Computed values

formula & symmetry & system & functional & computed energy gap [eV] & experiment \\
\hline
cubic AgPtW$_{6}$ & Pm$\bar{3}$, cubic & lattice parameters set to Nb$_{6}$PtAg values & HSE12s+SOC & 0.00 & - \\
rhombohedral SiP (silicon monophosphide) & R3m, rhombohedral & - & evGW0@PBEsol & 0.82 & SiP (Cmc21): band gap = 1.71 eV \\
FeCd3Se4 & P-42m & - & AM05 & 0.00 & - \\
rhombohedral Al$_{2}$CO (aluminium monoxycarbide) & R$\bar{3}$m, rhombohedral & +1% (11$\bar{2}$0) biaxial strain & LDA & 0.54 & - \\
TiAuCuZn & F-43m & - & HSE & 0.00 & - \\
CaMgBiBr & R-3m & - & GW (G0W0@HSE06) & 2.32 & - \\
cubic Cu$_{4}$PtNb & F$\bar{4}$3m, cubic & -1.6% (110) biaxial strain & HSE & 0.00 & - \\
monoclinic Mg$_{2}$Ba$_{3}$As$_{4}$ & C2/m, monoclinic & pressure: 1.5 GPa & r²SCAN & 0.00 & - \\
SnZrHfTe6 & P312 & - & HSE06+D3(BJ) & 0.00 & - \\
10H-carborundum & P3m1, trigonal & under biaxial strain of +1% in the (10$\bar{1}$0) plane, other dimensions fixed & GFN1-xTB (tight binding) & 2.24 & unstrained SiC (4H, P63mc): band gap = 3.2 eV (scanning tunnelling spectroscopy) \\
rhombohedral ZnCd$_{6}$S$_{7}$ & R3m, rhombohedral & - & r2SCAN+rVV10 & 1.56 & - \\
orthorhombic AgCs$_{4}$I$_{3}$ & Cmmm, orthorhombic & pressure: 2 GPa & HSE & 2.67 & - \\